Simulation summary

VTiCN (space group R-3m) | SevenNet-l3i5 (machine-learned potential) | atomic volume 9.3 Å3/atom
AlGa (space group P-6m2) | vdW-DF3-opt1 | atomic volume 17.2 Å3/atom
NaAgHgGeSSe3 (space group P1) | AM05 | atomic volume 26.5 Å3/atom
MoWFe6Si4 (space group I4/mmm) | rev-vdW-DF2 | atomic volume 11.2 Å3/atom
CdHgZn4S6 (space group P3m1) | Stillinger-Weber (force field) | atomic volume 21.4 Å3/atom
SbSO3F (space group P21/m) | N12 | atomic volume 17.2 Å3/atom
alpha-PbO2 (space group Pbcn) | PET-OMAD-S+D3(BJ) (machine-learned potential) | atomic volume 13.5 Å3/atom [experimental value: volume = 13.49 Å³/atom (diffraction)]
TlSbTe2 (thallium antimony ditelluride) (space group R3m) | GGA-PBEsol | atomic volume 32.8 Å3/atom [experimental value: TlSbTe2 (R-3m): volume = 32.93 Å³/atom (diffraction)]
L12 ZrRh3 (space group Pm-3m) | vdW-DF3-opt2 | atomic volume 15.2 Å3/atom [experimental value: volume = 15.14 Å³/atom (diffraction)]
Ca2ScAuO6 (space group Fm-3m) | HSE | atomic volume 12.4 Å3/atom
Mg4S2SeTe (space group Cm) | HSE | atomic volume 20.4 Å3/atom
GaAl3PAs3 (space group Cm) | r2SCAN+D3(BJ) | atomic volume 21.9 Å3/atom
Sr2AgAuPSb (space group Cm) | HSE12s | atomic volume 26.0 Å3/atom
ZrGe (zirconium monogermanide) (space group Cmcm) | HSE12 | atomic volume 18.5 Å3/atom
AuCuCoSn (space group P3m1), at 10 GPa | LDA | atomic volume 15.1 Å3/atom
NiMoO3 (space group R-3), biaxially strained by +2% in the (0001) plane | PET-OMat-S (machine-learned potential) (remark: doubtful: it relaxed to a cell whose proportions differ from the given one's by over 8%) | atomic volume 11.4 Å3/atom
MgYRhCu (space group F-43m) | r²SCAN | atomic volume 17.9 Å3/atom
Be2PbSiP4 (space group I-4) | GGA-PBEsol | atomic volume 18.4 Å3/atom
Rb2AgAuTe2 (space group P-6m2) | optB88-vdW | atomic volume 34.7 Å3/atom
Y5SbBi4 (space group Immm) | SevenNet-l3i5 (machine-learned potential) | atomic volume 31.5 Å3/atom
La5ScIn2N2 (space group I4/mmm) | PET-OMat-S (machine-learned potential) | atomic volume 25.6 Å3/atom
Cu2SiTe3 (space group Cm) | optPBE-vdW | atomic volume 27.3 Å3/atom
BiInSb2S6 (space group Imm2) | WC (remark: doubtful: it relaxed to a cell whose proportions differ from the given one's by over 8%) | atomic volume 23.0 Å3/atom
RbKMgCl4 (space group I4mm) | PET-OMat-S (machine-learned potential) | atomic volume 29.1 Å3/atom
CsCu2VS4 (space group Ama2) | optPBE-vdW | atomic volume 24.6 Å3/atom
Rh4Ga3Ge (space group P4/mmm) | r²SCAN | atomic volume 13.7 Å3/atom
Re5Ga (space group Cmmm) | GGA-PBEsol | atomic volume 14.5 Å3/atom
Ca2InSn (space group P4/mmm) | HSE | atomic volume 27.9 Å3/atom
Ba2YK5S6 (space group C2/m) | r²SCAN | atomic volume 34.5 Å3/atom
RaPdBr6 (space group R-3m) | optB86b-vdW | atomic volume 30.2 Å3/atom
Ca4S3Se (space group P4/mmm), at 1 gigapascals | LDA | atomic volume 22.2 Å3/atom
LaPt3Ga4 (space group P4/mmm) | GGA-PBEsol | atomic volume 18.6 Å3/atom